DFT results

With r2SCAN meta-GGA, we obtain for triclinic CeHf$_7$O$_{16}$ (P1, No. 1) a bulk elastic modulus of 212 GPa.
Calculations on chalcopyrite-type zinc silicon diphosphide with r2SCAN meta-GGA yield a bulk elastic modulus of 94 GPa. In the lab, it shows a bulk modulus of 97.5 GPa (powder).
With r2SCAN meta-GGA, we obtain for orthorhombic NpNiRu (Imma, No. 74) a bulk elastic modulus of 150 GPa.
With r2SCAN meta-GGA, we obtain for tetragonal Ti$_2$Ga$_3$Al (I$\bar{4}$m2, No. 119) a bulk elastic modulus of 118 GPa.
Calculations on cubic barium indium tantalate (Fm$\bar{3}$m, No. 225) with r²SCAN+rVV10 yield a bulk elastic modulus of 165 GPa.
Calculations on monoclinic Hg$_3$Tl$_3$S (P2$_1$/m, No. 11) with r2SCAN meta-GGA yield a bulk elastic modulus of 23 GPa.
Calculations on tetragonal CdZnS$_2$ (P$\bar{4}$m2, No. 115) with r2SCAN meta-GGA yield a bulk elastic modulus of 69 GPa.
With r2SCAN meta-GGA, we obtain for rhombohedral Sr$_3$LaNb$_3$O$_{12}$ (R3, No. 146) a bulk elastic modulus of 128 GPa.
Calculations on cubic La$_3$Cu$_3$Bi$_4$ (I$\bar{4}$3d, No. 220) with r2SCAN meta-GGA yield a bulk elastic modulus of 67 GPa.
Calculations on SbO(AsO4) (P212121) with r2SCAN meta-GGA yield a bulk elastic modulus of 67 GPa.
With r²SCAN+U, we obtain for rhombohedral BaNi$_2$(AsO$_4$)$_2$ (R$\bar{3}$, No. 148) a bulk elastic modulus of 70 GPa.
Calculations on monoclinic Sc$_5$O$_6$ (C2/m, No. 12) with r2SCAN meta-GGA yield a bulk elastic modulus of 166 GPa.
With r²SCAN+rVV10, we obtain for monoclinic Cu$_2$TiTe$_3$ (C2/m, No. 12) a bulk elastic modulus of 51 GPa.
Calculations on 3R-AgScO$_2$ with r2SCAN meta-GGA yield a bulk elastic modulus of 137 GPa.
Calculations on MgPdAl (Pnma) with r²SCAN+rVV10 yield a bulk elastic modulus of 93 GPa.
With DFT (PBEsol), we obtain for tetragonal Zr$_2$As$_3$Se (P4mm, No. 99) a bulk elastic modulus of 120 GPa.
With r²SCAN+U, we obtain for Sr2MnTiO5 (Ima2) a bulk elastic modulus of 120 GPa.
Calculations on rhombohedral Ti$_2$PTe$_2$ (R$\bar{3}$m, No. 166) with r²SCAN+rVV10 yield a bulk elastic modulus of 45 GPa.
Calculations on TlBiSe2 (R-3m) with r²SCAN+rVV10 yield a bulk elastic modulus of 43 GPa. In experiments on TlBiSe2 (R-3m), the bulk modulus is 35.1 GPa (powder, equation of state under pressure).
With r2SCAN meta-GGA, we obtain for tetragonal SrGd$_2$Se$_4$ (I$\bar{4}$2d, No. 122) a bulk elastic modulus of 52 GPa.
Calculations on SbTeS (C2/m) with r²SCAN+rVV10 yield a bulk elastic modulus of 26 GPa.
Calculations on orthorhombic Y$_2$NiZn (Amm2, No. 38) with r2SCAN meta-GGA yield a bulk elastic modulus of 68 GPa.
Calculations on hexagonal dysprosium(III) oxide with r²SCAN+rVV10 yield a bulk elastic modulus of 162 GPa. Experiment gives Dy2O3 (Mn2O3 type, Ia-3) a bulk modulus of 150.62 GPa (polycrystal, 298 K, adiabatic, resonance).
Calculations on hexagonal zirconium thallium carbide (P6$_3$/mmc, No. 194) with r2SCAN meta-GGA yield a bulk elastic modulus of 125 GPa.